Calculated properties

## tetragonal HfIr₂Si₂ (I4/mmm)
HSE06 hybrid DFT results
frequency of the lowest Γ-point optical mode (negative values denote imaginary frequencies): 80.38 cm-1

## triclinic AgAlSnTe₃S (P1)
DFT (PBEsol) results
formation energy: -0.3 eV per atom

## monoclinic Cs₃RbO₄ (C2)
GAM results
calculated band gap: 1.7 eV

## tetragonal Hf₃Si₂ (P4/mbm), biaxial ε_∥ = -1%, (110) plane
MACE-MPA-0 (machine-learned potential) results
strain energy per atom: 3.128 meV atom⁻¹
direction-averaged in-plane stress σ_ip (positive for tension): -2.865 GPa

## TiSn3SSe7 (P3m1)
PET-OMat-S+D3(BJ) (machine-learned potential) results
remark: without LO-TO splitting
highest phonon wavenumber at q = 0 (without LO–TO splitting): 314 cm-1

## Li4NiZn3 (P4/mmm)
DFT (PBEsol) results
volume per atom: 13 Å³/atom

## tetragonal TiCo₂Pt (P4/mmm), -2.25% biaxial strain in (001), no Poisson relaxation
EAM (force field) results
remark: doubtful: it relaxed to a cell whose proportions differ from the given one's by over 8%
frequency of the lowest Γ-point optical mode (negative values denote imaginary frequencies): 148.0 cm-1

## CdZn4SeTe4 (R3m), +1.2% biaxial strain in the (10-10) plane
r²SCAN+D4 results
strain energy per atom: 2.272 meV atom⁻¹
direction-averaged in-plane stress σ_ip (positive for tension): 1.067 GPa

## tetragonal PtV₂Si₂ (P4/mbm)
HSEsol+SOC results
density of states within about 0.2 eV of the Fermi energy: 0.561 states/eV per atom

## trigonal lithium metaniobate, shear strain of +1.2% between the [0001] and [11̄00] directions
DFT (PBEsol) results
remark: without LO-TO splitting
highest phonon wavenumber at q = 0 (without LO–TO splitting): 876 cm-1
experiment: unstrained LiNbO3 (R-3): highest zone-centre phonon 738 cm⁻¹ (powder, Raman scattering)

## InC3O6H3 (R3m)
r2SCAN meta-GGA results
frequency of the lowest Γ-point optical mode (negative values denote imaginary frequencies): 53.83 cm-1
one-third of the trace of the high-frequency dielectric tensor: 3.241
polarization-averaged long-wavelength refractive index: 1.800
double refraction (n_e − n_o): -0.025

## MgCd2S3 (P-3m1), +3% biaxial strain in the (0001) plane
DFT-LDA results
calculated direct gap E_g,dir: 1.304 eV

## orthorhombic CsMg₂Hg₂As₃ (Pmmm)
PBEsol+D3(BJ) results
volume per atom: 24 Å³/atom

## paramontroseite vanadium(IV) oxide, biaxial ε_∥ = -2%, (001) plane
r2SCAN meta-GGA results
volume per atom: 10 Å³/atom
experiment: unstrained VO2 (Pnma): volume 11.21 Å³/atom (diffraction)

## 1T-platinum disulphide, shear strain of +1.5% between the [11̄00] and [0001] directions
HSE06+D3 results
mean distance to the closest neighbouring atom: 2.370 angstrom
shortest center-to-vertex distance in the S coordination polyhedron: 2.370 angstrom
maximum first-shell bond length around sulfur: 2.372 angstrom

## tetragonal CuPd₂ (I4/mmm)
r2SCAN meta-GGA results
C13: 159.4 GPa
C33: 206.0 GPa
C44: 88.17 GPa
VRH Poisson's ratio: 0.358
longitudinal sound velocity v_l (polycrystalline): 4.788 km/s
shear sound speed (polycrystalline): 2.251 km/s